First-principles data

1. InAl3SbAs3 (space group P1): PET-OMat-S (machine-learned potential) shear modulus (Hill average) 31.88 GPa, Young's modulus (Hill average) 80.51 GPa, Poisson's ratio (Hill average) 0.263, Vickers hardness (empirical estimate) 4.813 GPa, longitudinal speed of sound in a polycrystal 4.833 km/s, transverse speed of sound in a polycrystal 2.741 km/s
2. SbAlPAs (space group I41md): LDA (VWN) density of states within about 0.2 eV of the Fermi level 0.335 states/eV per atom
3. Cu$_3$AsSe$_4$ (space group P$\bar{4}$3m): LDA formation energy -0.12 eV per atom [expt.: Cu3AsSe4 (I-42m): formation enthalpy -150 kJ/mol, or -0.19 eV per atom (at 298 K, by electromotive force measurements)]
4. CoHf$_4$Zr (space group P4/mmm): r2SCAN formation energy -0.05 eV per atom
5. VGe$_2$ (space group P6$_2$22): HSE06 bulk modulus 159 GPa
6. In$_2$S$_2$Te (space group Immm): r2SCAN density 5.107 g/cm³, mean distance to the nearest neighbour 2.661 Å, lattice constant a 3.916 Å, lattice constant b 5.405 Å, lattice constant c 12.94 Å, mean distance from the In site to its 6 nearest neighbours 2.757 Å
7. GaNF (space group C2/m): HSE06 calculated band gap 3.81 eV
8. Ta2Mo4C3 (space group Cm): PET-OMat-S (machine-learned potential) bulk modulus 249 GPa
9. In$_5$GaP$_3$Sb$_3$ (space group Pmm2): SCAN0 (remark: doubtful: the step to a band edge, which was taken from another method's bands, may not hold here) calculated band gap 0.61 eV
10. TiNaS$_2$ (space group P$\bar{3}$m1): HSE06 bulk modulus 69 GPa
11. Ni$_2$Cu$_4$SiGeO$_{10}$ (space group Cm), uniaxially strained by +2.25% along [001]: HSE06 calculated band gap 2.95 eV
12. In$_5$PSb$_4$ (space group Cmmm): PBEsol density of states within about 0.2 eV of the Fermi level 0.477 states/eV per atom